Compound  Space group  Case  experiment  Method  Remark  Result
lanthanum yttrium vanadium oxide LaYV2O8  I-4m2, No. 119  -  -  LDA  -  energy of mixing from YVO4 and LaVO4 in the I41/amd structure 19.19 meV/atom
ordered Sn0.5Si0.5O2(100) surface  P-421m, No. 113  4.5 Å film  -  HSE06@PBE  -  calculated band gap 4.48 eV
scandium palladium antimonide ScPdSb  -  (110) film, about 9 Å thick (on the ordered crystal's own axes), with Ga for the outermost Sb  -  PBEsol  -  density of states within about 0.2 eV of the Fermi level 0.548 states/eV per atom
Au-In compound AuIn2  -  (110) film, about 9 Å thick, with Li for the outermost Au  -  PBEsol  -  mean distance to the nearest neighbour 2.860 Å; height between the outermost atoms 7.980 Å; distance from a replaced site to the nearest atom of the rest of the film 2.946 Å
MoWGe2Si2(100) surface  C2/m, No. 12  8.0 Å film  -  optB86b-vdW  doubtful: it includes the strain energy of another functional's geometry  surface energy 2.08 J/m2
LaYAl2O6  R32  Sr substituting for Y, 1 in 4  -  PET-OMat-S (machine-learned potential)  -  substitution energy 2.31 eV
Ni2Co2ZrHfSi4  C2/m, No. 12  -  -  WC  -  formation energy -0.82 eV/atom
silicon  -  neutral interstitial oxygen atom, 32-atom cell  undoped Si (cubic, Fd-3m): band gap = 1.11 eV  HSE06@PBE  -  calculated widest gap near the Fermi level 1.099 eV; calculated gap between filled and empty levels 1.099 eV
PtCuAl4  I422  (100) surface, 6.0 Å film  -  revPBE  -  work function 4.13 eV
Sb3In2GaSe6Te3  -  sheet  -  HSE06  -  calculated band gap 0.89 eV
orthorhombic tridymite (silica)  C2221, No. 20  (110) surface, 13.2 Å film  SiO2 (amorphous): ionisation energy = 9.4 eV  PBE  -  ionization potential 6.53 eV
titanium iridium oxide TiIrO4  Cmmm, No. 65  rhodium substitutional on iridium, 1 in 4  -  r2SCAN  -  lattice constant a 6.426 Å; lattice constant b 6.463 Å; lattice constant c 3.053 Å; mean distance from the doped site to its 6 nearest neighbours 1.990 Å; change in volume per atom -0.313 %
GeS  -  sheet  -  optB86b-vdW  -  electron affinity 3.31 eV
indium aluminum phosphide InAl2P3  Imm2, No. 44  (010) surface, 5.9 Å film  -  r2SCAN  -  ionization potential 5.79 eV
Hf3As2S3  P-62m, No. 189  -  -  PBE  -  formation energy -1.10 eV/atom
ordered MoSe1.5Te0.5  P3m1, No. 156  sulfur substitutional on selenium (site 2 of 3), 1 in 12  MoSe1.5Te0.5 (alloy, P63/mmc): optical gap = 1.42 eV (1 layer, photoluminescence peak)  B3LYP  -  calculated widest gap near the Fermi level 1.533 eV; calculated gap between filled and empty levels 1.533 eV
Si2CGe  P-4m2, No. 115  neutral interstitial fluorine atom, 32-atom cell, from the pure elements  -  PBEsol  -  formation energy -1.73 eV
A-type yttrium oxide(11-20) surface  P-3m1, No. 164  7.3 Å film  Y2O3 (cubic, Ia-3): mean surface energy = 1.66 J/m² (surface enthalpy)  PBE  -  surface energy 1.34 J/m2
ordered CdS0.5Se0.5  P-4m2, No. 115  neutral selenium monovacancy, 32-atom cell, from the pure elements  -  PBE  -  formation energy 2.64 eV
tantalum iridium silicide TaIrSi2  Pmn21, No. 31  (010) surface, 11.2 Å film  -  PET-MAD-S 1.6 (machine-learned potential)  -  surface energy 1.86 J/m2
magnesium platinum mercury silicide MgPtHgSi  P63mc, No. 186  aluminum substitutional on mercury, 1 in 8  -  PBE  -  lattice constant a 4.142 Å; lattice constant c 10.21 Å; mean distance from the doped site to its 11 nearest neighbours 2.871 Å; change in volume per atom 3.793 %
tetragonal PbTiO3  P4mm  under +2% of biaxial strain in the (001) plane  -  B3LYP  -  calculated widest gap near the Fermi level 3.280 eV; calculated gap between filled and empty levels 3.280 eV
ordered In0.2Al0.8Sb(11-20) surface  R3m, No. 160  4.4 Å film  -  LDA  -  electron affinity 3.90 eV
ordered Ba0.5Sr0.5O  C2/m, No. 12  under -3.6% of biaxial strain in the (11-20) plane ({110} on the underlying cubic axes)  -  HSE06@PBE  -  calculated widest gap near the Fermi level 3.821 eV; calculated gap between filled and empty levels 3.821 eV